At the HSE06@PBE level, ordered Sn0.2Si0.8C [P3m1] shows a calculated VBM–CBM gap of 1.50 eV.
According to PBE+D3(BJ), berndtite (stannic sulfide) [P-3m1] (-3% uniaxial strain along [11-20], other dimensions held) has a calculated VBM–CBM gap of 1.15 eV. In the lab, unstrained SnS2 (2H, P-3m1) shows a band gap of 2.2 eV (indirect).
According to PBE, ordered PbZr0.5Ti0.5O3 [I4mm] has a calculated VBM–CBM gap of 2.18 eV.
According to PBEsol, LuAl3O6 [R3] has a calculated VBM–CBM gap of 5.16 eV.
At the r2SCAN level, Al3Ga2As3Sb2 [R3m] shows a calculated VBM–CBM gap of 0.35 eV.
According to PBE0@PBE, MoSeTe [P-6m2] (P-6m2 order with 0% unlike pairs) has a calculated VBM–CBM gap of 1.79 eV.
According to PBEsol+D3, Cu6AlGe [Pmm2] has a calculated VBM–CBM gap of 0.00 eV.
At the mBJ level, CdZn2S3 [P3m1] (-0.8% biaxial strain in the (0001) plane) shows a calculated VBM–CBM gap of 2.92 eV.
According to rSCAN, ordered In0.25Ga0.25Sc0.5N [P-42m] (on the lattice of InGaAl2N4) has a calculated VBM–CBM gap of 2.49 eV.
At the PBE level, MgLa2WO6 [R-3] (remark: doubtful: the gap is so narrow that the bands may be crossed or inverted) shows a calculated VBM–CBM gap of 0.07 eV.
At the PBE0@PBE level, ordered Hf0.25Zr0.75Se2 [P1] shows a calculated VBM–CBM gap of 1.93 eV.
At the HSE06@PBE level, ordered PbS0.5Se0.5 [Imma] shows a calculated VBM–CBM gap of 0.48 eV. As measured, PbS0.5Se0.5 (alloy, Fm-3m) has a band gap of 0.33 eV (300 K).